Li<sub>3</sub>AgI<sub>4</sub> [Pc] by DFT-HSE06 => energy of formation -1.19 eV per atom
CrMoSi<sub>2</sub>C<sub>4</sub> [P3m1] by DFT-r2SCAN (remark: doubtful: it includes the strain energy of another functional's geometry) => energy of formation 0.10 eV per atom
Rb<sub>3</sub>RhO<sub>4</sub> [I4/mmm] by vdW-DF2 (remark: doubtful: it includes the strain energy of another functional's geometry) => energy of formation -1.41 eV per atom
La<sub>2</sub>Rh<sub>3</sub>Cd [R-3m] by PET-MAD-S 1.6 (machine-learned potential) => energy of formation -0.63 eV per atom
BeMg<sub>2</sub>Zn<sub>2</sub>SeTe<sub>4</sub> [Cm] by PET-OMat-S+D3(BJ) (machine-learned potential) => energy of formation -0.56 eV per atom
SnS<sub>2</sub>O<sub>8</sub> [C2/m] by DFT-r2SCAN (remark: doubtful: it includes the strain energy of another functional's geometry) => energy of formation -1.40 eV per atom [experimental value: SnS2O8 (phase not stated): formation enthalpy = -389.4 kcal/mol (298 K)]
B20 RhGe [P213] by DFT-PBEsol => energy of formation -0.56 eV per atom [experimental value: RhGe (Pnma): formation enthalpy = -113.8 kJ/mol (direct synthesis calorimetry)]
Sr2LuNbO6 [C2/m] by DFT-PBEsol => energy of formation -3.22 eV per atom